Simulation summary

Ta-V-Mn compound TaVMn (space group Cmcm) | r²SCAN | cell volume per atom 13.8 Å3/atom
In3AlAs4 (space group P-43m) | r2SCAN+rVV10 | cell volume per atom 26.6 Å3/atom
silver aluminum selenide (AgAl4Se7) (space group Pmn21) | r2SCAN+rVV10 | cell volume per atom 27.6 Å3/atom
AgHgSBr (space group Pmma) | r2SCAN+rVV10 | cell volume per atom 26.1 Å3/atom; vs observed: volume 26.49 Å³/atom (diffraction)
BiSiTe3 (space group P-31m) | r2SCAN+rVV10 | cell volume per atom 33.7 Å3/atom
Sc2TeS (space group R3m) | r²SCAN | cell volume per atom 21.1 Å3/atom
(Cu0.9375Au0.0625)2O (space group Pn-3m), chemically disordered alloy | r²SCAN | cell volume per atom 13.0 Å3/atom
Ni3(O2)4 (space group R-3) | r²SCAN | cell volume per atom 9.1 Å3/atom
zirconium nitride (Zr8N5) (space group P-4m2) | r²SCAN | cell volume per atom 15.0 Å3/atom
MgTa0.214Bi1.786O6 (space group P42/mnm), random alloy | r²SCAN | cell volume per atom 12.6 Å3/atom
perovskite strontium hafnium sulfide | r²SCAN | cell volume per atom 23.3 Å3/atom
GeSeTe (Te content 25%) (space group Pnma), chemically disordered alloy | r2SCAN+rVV10 | cell volume per atom 25.0 Å3/atom
Cu2SiTe3 (space group Cc) | r2SCAN+rVV10 | cell volume per atom 25.6 Å3/atom
Mo0.5Sn0.5O2 (space group P42/mnm), chemically disordered alloy | r2SCAN+U | cell volume per atom 11.9 Å3/atom
niobium ruthenium silicide (Nb5Ru4Si4) (space group I4/m) | r²SCAN | cell volume per atom 15.1 Å3/atom
MoFe2P12 (space group Pbcn) | r²SCAN | cell volume per atom 14.4 Å3/atom; vs observed: volume 14.39 Å³/atom (diffraction)
Zn(Ga0.75Rh0.25)2O4 (space group Fd-3m), chemically disordered alloy | r²SCAN | cell volume per atom 10.5 Å3/atom
MgTeSe (Se content 37.8%) (space group F-43m), chemically disordered alloy | r2SCAN+rVV10 | cell volume per atom 30.4 Å3/atom
Zn0.5Fe0.5V2O4 (space group I41/a), chemically disordered alloy | r2SCAN+U | cell volume per atom 10.8 Å3/atom
Mn0.233Sc0.767Ni (space group Pm-3m), random alloy | r²SCAN | cell volume per atom 14.8 Å3/atom
CuGa(S0.375Se0.625)2 (space group I-42d), chemically disordered alloy | r²SCAN | cell volume per atom 20.6 Å3/atom
RhAl0.5Mn0.5 (space group Pm-3m), chemically disordered alloy | r²SCAN | cell volume per atom 13.6 Å3/atom
ScNb0.75Ta0.25O4 (space group P2/c), chemically disordered alloy | r²SCAN | cell volume per atom 11.6 Å3/atom
InGaSe (In content 62.5%) (space group R3m), chemically disordered alloy | r2SCAN+rVV10 | cell volume per atom 27.6 Å3/atom